Simulation summary

cubic Laves phase LaPt2
functional: HSE06, corrected for spin-orbit coupling
energy of formation: -1.17 eV/atom

rocksalt cobalt(II) oxide (Fm-3m, No. 225)
functional: B3LYP
remark: without LO-TO splitting
top optical phonon: 315 cm-1
experiment: highest zone-centre phonon 335.2 cm⁻¹ (295 K, infrared reflectivity)